| formula | space group | case | experiment | theory | result |
|---|---|---|---|---|---|
| AgSbTi2O6 | R3 | -2.25% biaxial strain in the (0001) plane | - | DFT-PBE | a 5.092 Å; c-axis lattice parameter 17.85 Å; mass per unit volume 5.237 g/cc; average nearest-neighbor distance 1.974 Å; minimum first-shell coordination distance d_min of O 1.856 Å; longest O bond length in the first coordination shell 2.104 Å |
| NdPd2Si2 | I4/mmm | +1.6% biaxial strain in the (001) plane | unstrained NdPd2Si2 (I4/mmm): a = 4.203, c = 9.891 Å (powder, diffraction) | DFT-PBEsol | a 4.203 Å; c-axis lattice parameter 9.885 Å; mass per unit volume 7.859 g/cc; average nearest-neighbor distance 2.573 Å; minimum first-shell coordination distance d_min of Nd 3.199 Å; longest Nd bond length in the first coordination shell 3.244 Å |
| monoclinic CoGe | - | under biaxial strain of +3% in the (001) plane | CoGe (C2/m): a = 11.65, b = 3.807, c = 4.945 Å (on the paper's own axes); unstrained CoGe (Ni3Sn4 type, C2/m): density 8.24 g/cm³ (pycnometric) | DFT-PBE | a 12.09 Å; unit cell dimension b 3.874 Å; c-axis lattice parameter 4.853 Å; mass per unit volume 7.809 g/cc; average nearest-neighbor distance 2.419 Å; minimum first-shell coordination distance d_min of Ge 2.414 Å |
| triclinic La₃Co₅GeO₁₄ | P1, triclinic | - | - | PBE+U | a 5.197 Å; unit cell dimension b 8.184 Å; c-axis lattice parameter 8.266 Å |
| Fe3Co5B4 | Amm2 | +3% uniaxial strain along [010] | - | DFT-PBE | a 7.064 Å; unit cell dimension b 4.339 Å; c-axis lattice parameter 6.983 Å; mass per unit volume 7.843 g/cc; average nearest-neighbor distance 2.104 Å; minimum first-shell coordination distance d_min of Fe 2.133 Å |
| tetragonal Fe₂Co₃Ni₃ | P-4m2, tetragonal | under biaxial strain of -2.4% in the (001) plane | - | DFT-PBEsol | a 3.421 Å; c-axis lattice parameter 7.083 Å; mass per unit volume 9.307 g/cc; average nearest-neighbor distance 2.419 Å; minimum first-shell coordination distance d_min of Co 2.419 Å; longest Co bond length in the first coordination shell 2.468 Å |
| rhombohedral Nb₄VC₅ | R-3m, rhombohedral | at 6 gigapascals | - | DFT-PBEsol | a 3.091 Å; c-axis lattice parameter 37.62 Å; mass per unit volume 7.723 g/cc; average nearest-neighbor distance 2.170 Å; minimum first-shell coordination distance d_min of C 2.108 Å; longest C bond length in the first coordination shell 2.210 Å |
| tetragonal LuTaO₄ | P-4m2, tetragonal | at 3 gigapascals | LuTaO4 (phase not stated) at ambient pressure: density 9.75 g/cm³ | DFT-PBEsol | a 3.515 Å; c-axis lattice parameter 5.188 Å; mass per unit volume 10.88 g/cc; average nearest-neighbor distance 2.066 Å; ⟨d⟩ from the Lu site to its 4 NNs 2.120 Å |
| orthorhombic Eu₃Co₄Si₄ | Immm, orthorhombic | - | - | PBE+U | a 3.938 Å; unit cell dimension b 4.196 Å; c-axis lattice parameter 23.90 Å |
| 2H-SiC | - | under biaxial strain of +1% in the (0001) plane | unstrained SiC (2H wurtzite, P63mc): density 3.2 g/cm³ (single crystal, X-ray density, X-ray diffraction); unstrained SiC (α, wurtzite, P63mc): a = 3.081, c = 5.039 Å | DFT-PBE | a 3.123 Å; c-axis lattice parameter 5.065 Å; mass per unit volume 3.114 g/cc; average nearest-neighbor distance 1.907 Å; minimum first-shell coordination distance d_min of C 1.907 Å; longest C bond length in the first coordination shell 1.909 Å |
| purple plague (AuAl₂) | - | - | a = 5.997 Å (cF12), density 7.5 g/cm³ (C1) | DFT-PBEsol | a 6.000 Å; mass per unit volume 7.715 g/cc; average nearest-neighbor distance 2.598 Å |
| tetragonal IrPd₂NiGe₂ | P-4m2, tetragonal | uniaxial strain ε = +0.8% along [001] | - | DFT-PBE | a 3.716 Å; c-axis lattice parameter 6.481 Å; mass per unit volume 11.30 g/cc; average nearest-neighbor distance 2.460 Å; minimum first-shell coordination distance d_min of Ge 2.457 Å; longest Ge bond length in the first coordination shell 2.747 Å |